[BLYP] EuIrGe3 in I4mm: unit-cell edge length a = 4.570 Å, length of lattice vector c = 10.312 Å [lab value: a = 4.43, c = 10.041 Å (tetragonal BaNiSn3-type, powder XRD)]
[PBE] franklinite (ZnFe2O4): unit-cell edge length a = 8.493 Å [lab value: a = 8.42 Å (H1_1 (spinel type), diffraction)]
[optB86b-vdW] InSb2Se4Br in C2/m: unit-cell edge length a = 20.876 Å, length of lattice vector b = 4.033 Å, length of lattice vector c = 11.970 Å, unit-cell angle β = 118.66 deg [lab value: a = 20.772, b = 4.002, c = 11.939 Å (293 K, X-ray diffraction, on the paper's own axes)]
[revPBE+D3] Ca4PrO(BO3)3 in Cm: unit-cell edge length a = 8.151 Å, length of lattice vector b = 16.056 Å, length of lattice vector c = 3.615 Å, unit-cell angle β = 101.24 deg [lab value: a = 8.135, b = 16.067, c = 3.602 Å (295 K, powder XRD, on the paper's own axes)]
[optB88-vdW] sulvanite Cu3NbSe4 in P-43m: unit-cell edge length a = 5.680 Å [lab value: a = 5.654 Å (powder)]
[r2SCAN0] InSb2S4Cl in C2/m: unit-cell edge length a = 20.335 Å, length of lattice vector b = 3.831 Å, length of lattice vector c = 11.824 Å, unit-cell angle β = 119.13 deg [lab value: a = 19.877, b = 3.852, c = 11.484 Å (293 K, X-ray diffraction, on the paper's own axes)]
[HSE06] rutile-type IrO2: unit-cell edge length a = 4.466 Å, length of lattice vector c = 3.138 Å [lab value: a = 4.49, c = 3.14 Å (rutile)]
[HSEsol] NdB4 in P4/mbm: unit-cell edge length a = 7.182 Å, length of lattice vector c = 4.085 Å [lab value: a = 7.22, c = 4.103 Å (295 K, powder XRD)]
[PBE] Li2MoO3(TeO3) in P21/c: unit-cell edge length a = 5.417 Å, length of lattice vector b = 13.373 Å, length of lattice vector c = 8.535 Å, unit-cell angle β = 124.64 deg
[BEEF-vdW] stibnite Sb2S3: unit-cell edge length a = 12.157 Å, length of lattice vector b = 3.896 Å, length of lattice vector c = 11.547 Å [lab value: a = 11.292, b = 3.828, c = 11.205 Å (128 K, diffraction, on the paper's own axes)]
[BEEF-vdW] KB6 in Pm-3m: unit-cell edge length a = 4.228 Å [lab value: a = 4.232 Å]
[vdW-DF-cx] defect chalcopyrite HgIn2Se4: unit-cell edge length a = 5.852 Å, length of lattice vector c = 11.565 Å [lab value: a = 5.764, c = 11.8 Å (defect chalcopyrite, 298 K)]
[optB88-vdW] cubic CaTiO3 in Pm-3m: unit-cell edge length a = 3.866 Å [lab value: a = 3.81 Å (E2_1 (perovskite type))]
[rVV10] Y3Al5O12 garnet: unit-cell edge length a = 12.141 Å [lab value: a = 12.005 Å (single crystal, undoped, X-ray diffraction)]
[vdW-DF3-opt2] rock salt EuSe: unit-cell edge length a = 6.030 Å [lab value: a = 6.17 Å (rock-salt)]
[r2SCAN+D4] Ba3ZnSb2O9 in P63/mmc: unit-cell edge length a = 5.848 Å, length of lattice vector c = 14.456 Å [lab value: a = 5.854, c = 14.45 Å (diffraction)]